DFT results

Calculations on HfKCsF6 in #156 with WC yield a formation energy of -3.7 eV per atom.
Calculations on AuKBr2 in #164 with HSE03 yield a calculated smallest direct gap of 2.025 eV.
Calculations on GaScYN3 in #44 with PET-OMat-S (machine-learned potential) yield a lowest optical phonon at the zone centre (negative if imaginary) of -171.1 cm⁻¹.
Calculations on InAs in #186 (keeping the InSb lattice) with GGA-PBEsol yield a lowest optical phonon at the zone centre (negative if imaginary) of 45.86 cm⁻¹.
With PBE+D3(BJ), we obtain for ordered InSe0.5S0.5 in #186 (at 1 GPa) a change in volume of -3.212 %.
Calculations on YAlO3 in #156 (at 4 GPa) with GGA-PBEsol (remark: without LO-TO splitting) yield a highest zone-center phonon of 721 cm⁻¹.
With GGA-PBEsol, we obtain for Ge5C3 in Pm a density of states within about 0.2 eV of the Fermi level of 0.110 states/eV per atom.
With GGA-PBEsol, we obtain for Zn2MgO3 in #156 (biaxial ε∥ = +1.2%, (0001) plane) a volume of 12 Å³ per atom.
With GGA-PBE, we obtain for NaLaTi2S6 in P4/mmm a calculated band gap of 0.0 eV.
Calculations on thortveitite-type Cd2As2O7 (ε_[001] = -3.6%, uniaxial) with GGA-PBEsol yield a volume of 14 Å³ per atom. Experiment gives unstrained Cd2As2O7 (C2/m) a volume of 13.55 Å³/atom (293 K, diffraction).
Calculations on HfNbTi2O8 in P422 with GGA-PBEsol yield a largest spin moment on one atom of 0.552 μB.
Calculations on B2 AlCo in #221 with rSCAN yield a density of states within about 0.2 eV of the Fermi level of 0.409 states/eV per atom and a mean Fermi velocity of 3.756 10⁵ m/s.
Calculations on SnO in #36 (at 6 GPa) with rev-vdW-DF2 yield a hole mass (harmonic mean over directions) of 0.893 m_e.
With PET-OMAD-S (machine-learned potential), we obtain for PbCu2SrSe4 in #40 (remark: without LO-TO splitting) a highest zone-center phonon of 215 cm⁻¹.
Calculations on TiSiO4 in #30 (biaxial ε∥ = -1%, (001) plane) with rigid-ion Morse (force field) (remark: doubtful: it relaxed to a cell whose proportions differ from the given one's by over 8%) yield an energy relative to the unstrained cell of 3.006 meV/atom and a mean in-plane stress, positive in tension of -4.953 GPa.
Calculations on Fe2HfBaSi2 in #99 (biaxial ε∥ = +0.8%, (100) plane) with GGA-PBE yield a density of states within about 0.2 eV of the Fermi level of 0.780 states/eV per atom, an energy relative to the unstrained cell of 0.993 meV/atom and a mean in-plane stress, positive in tension of 0.994 GPa.